DFT results

CdGeS2 (Pm) by MACE-MPA-0 (machine-learned potential) → V/N 21.4 Å³ per atom
ZnAsS (Pnma) by DFT-PBEsol → V/N 21.9 Å³ per atom
BiSbTe2Se (R3m) by PBE+D3(BJ) → V/N 30.6 Å³ per atom
W3MoS8 (Imm2) by PBE+D3(BJ) → V/N 17.4 Å³ per atom
WMoN2 (P3m1) by PET-OMAD-S (machine-learned potential) → V/N 11.5 Å³ per atom
wurtzite BAs (P63mc) by GFN1-xTB (tight binding) → V/N 13.1 Å³ per atom; vs measured: BAs (F-43m): volume 13.63 Å³/atom (diffraction)
Cu3AsS4 (Pmn21) by PET-OMat-S (machine-learned potential) → V/N 18.6 Å³ per atom; vs measured: volume 18.27 Å³/atom (diffraction)
ScSbSeTe2 (R3m) by PBE+D3(BJ) → V/N 27.7 Å³ per atom
CdMg4Te5 (Cm) by DFT-PBEsol → V/N 33.6 Å³ per atom
Bi3SbTe6 (Cm) by PBE+D3(BJ) → V/N 32.9 Å³ per atom
MgCdS2O8 (Amm2) by MACE-MPA-0 (machine-learned potential) → V/N 12.5 Å³ per atom
TiMoP2 (Imm2) by DFT-PBEsol → V/N 14.4 Å³ per atom